1. zinc-blende BeS (F-43m): PBE volume 15 A^3/atom
2. Li$_4$GeS$_2$O$_2$ (Cmcm): SevenNet-0+D3(BJ) (machine-learned potential) volume 14 A^3/atom
3. tetragonal BiOBr (P4/nmm): PBE+D3(BJ) volume 21 A^3/atom; vs experiment: volume = 20.64 Å³/atom (diffraction)
4. ScInO3 (R3c): PBEsol volume 12 A^3/atom
5. FeB (Pnma): PBEsol volume 8 A^3/atom; vs experiment: volume = 8.23 Å³/atom (300 K, diffraction)
6. GaBAs$_2$ (P$\bar{4}$m2): PBE volume 18 A^3/atom
7. ordered MgS$_{0.75}$Se$_{0.125}$Te$_{0.125}$ (Cm): PBEsol volume 24 A^3/atom
8. WMo$_2$S$_6$ (Cm): PBE+D3(BJ) volume 17 A^3/atom
9. orthorhombic Bi$_2$Se$_3$ (Pnma): rVV10 volume 30 A^3/atom; vs experiment: volume = 28.11 Å³/atom (diffraction)
10. LiCaH3 (Pm-3m): PBEsol volume 9 A^3/atom
11. ordered Al$_{0.75}$Ga$_{0.25}$Te$_{0.375}$Se$_{0.625}$ (Pm): LDA volume 26 A^3/atom
12. CdZn (Pm-3m): PET-OMat-S (machine-learned potential) volume 20 A^3/atom
13. HfTi3S8 (Cmmm): PBE volume 21 A^3/atom
14. ordered Zr$_{0.5}$Ti$_{0.5}$O$_2$ (I4$_1$/a): LDA volume 10 A^3/atom
15. CdSnP2 (P3m1): PET-OMAD-S (machine-learned potential) volume 25 A^3/atom
16. In (Im-3m): PBE volume 28 A^3/atom; vs experiment: In (I4/mmm): volume = 26.02 Å³/atom (diffraction)
17. wurtzite CdS (P6$_3$mc): PBEsol volume 25 A^3/atom; vs experiment: volume = 25.12 Å³/atom (diffraction)
18. GeSc$_2$Se$_2$S$_2$ (Imm2): PET-OMAD-S (machine-learned potential) volume 21 A^3/atom
19. ordered BaZr$_{0.5}$Ti$_{0.5}$O$_3$ (Fm$\bar{3}$m): r2SCAN volume 14 A^3/atom
20. Fe$_3$CoPtNi (P3m1): EAM (force field) volume 11 A^3/atom
21. ordered Bi$_2$Te$_{0.5}$Se$_{2.5}$ (R3m): r2SCAN+D3(BJ) volume 30 A^3/atom
22. Ag2F (P-3m1): LDA volume 14 A^3/atom; vs experiment: volume = 14.56 Å³/atom (diffraction)
23. ordered Hf$_{0.5}$Zr$_{0.5}$Cl$_4$ (P2): PBE+D3(BJ) (remark: doubtful) volume 27 A^3/atom
24. Na$_3$CoF$_6$ (Fm$\bar{3}$m): SevenNet-0 (machine-learned potential) volume 13 A^3/atom
25. MnSe$_2$ (Pa$\bar{3}$): MACE-MPA-0 (machine-learned potential) (remark: not the ground state) volume 19 A^3/atom
26. Zn$_7$Hg$_2$S$_3$Te$_6$ (Cm): Stillinger-Weber (force field) volume 26 A^3/atom
27. ordered Nb$_{0.8}$Ta$_{0.2}$W$_{0.4}$Mo$_{0.6}$ (Amm2): r2SCAN volume 17 A^3/atom
28. Hf2TaNb2N5 (Imm2): PBE volume 11 A^3/atom
29. Cu$_2$Al$_3$ (P$\bar{3}$m1): EAM (force field) volume 14 A^3/atom
30. MgZnO2 (R3m): PBEsol volume 12 A^3/atom
31. In$_3$ScO$_6$ (R3): optB88-vdW volume 13 A^3/atom
32. Ag$_2$PbGeS$_4$ (Aem2): PBEsol volume 24 A^3/atom